Within HSE06, GaB2As2Sb (P3m1, #156) is found to have an atomic volume of 18.0 Å³ per atom.
In the lab, Cd2Y (P-3m1) shows a volume of 24.09 Å³/atom (diffraction). Within MACE-MPA-0 (machine-learned potential), Cd2Y (Fd-3m, #227) is found to have an atomic volume of 24.9 Å³ per atom.
Measurements on TaGe2 (P6222) at ambient pressure find a volume of 15.79 Å³/atom (diffraction). Within HSE06, TaGe2 (P6222) (at 5 GPa) is found to have an atomic volume of 15.5 Å³ per atom.
Within PET-MAD-S 1.6 (machine-learned potential), Rb2K2Ag2AsP (Pm, #6) is found to have an atomic volume of 30.5 Å³ per atom.
Within r²SCAN, ordered Sn0.6Si0.3Ge0.1 (R3m, #160) (uniaxial strain ε = -1% along [11-20]) is found to have an atomic volume of 28.9 Å³ per atom.
Within PBEsol, ordered Si0.5Ge0.5O2 (Cm, #8) is found to have an atomic volume of 16.4 Å³ per atom.
Within r²SCAN, Ca4SnN4 (P-1, #2) is found to have an atomic volume of 16.6 Å³ per atom.
Within rev-vdW-DF2, TeSe2 (C2/m, #12) (-4.5% isotropic strain within the (100) plane) is found to have an atomic volume of 29.9 Å³ per atom.